DFT results

compound  space group  system  theory  calculated smallest direct gap [eV]  measured
gallium tantalate (GaTaO4)  I4_1md  -  MN12-SX  4.283  -
Ga3AlN4  I-42m  +2.4% biaxial strain in the (001) plane  DFT (r2SCAN)  2.531  Ga3AlN4 (alloy, P63mc): band gap = 3.95 eV (film, 106 nm, 300 K, spectroscopic ellipsometry)
ordered ZnS0.5Te0.5  R3m  -  hybrid DFT (HSE06)  1.235  -
TlNa2PSe4  I-42m  at 4 GPa  HSE12s  2.784  -
beta-InSe  P63/mmc  -  RS-DDH  1.272  band gap = 1.34 eV (single crystal, 17 K, optical absorption edge)
AuLaO2  R-3m  +1.5% biaxial strain in the (0001) plane, other dimensions held  DD-r²SCANH  4.570  -
GaYO2S  P4mm  -  DFT-PBEsol  1.942  -
MgO2  Pa-3  +3% uniaxial strain along [001]  DD-r²SCANH  8.960  MgO2 (Pa-3): optical gap = 4.41 eV (nanostructure, UV-Vis absorption)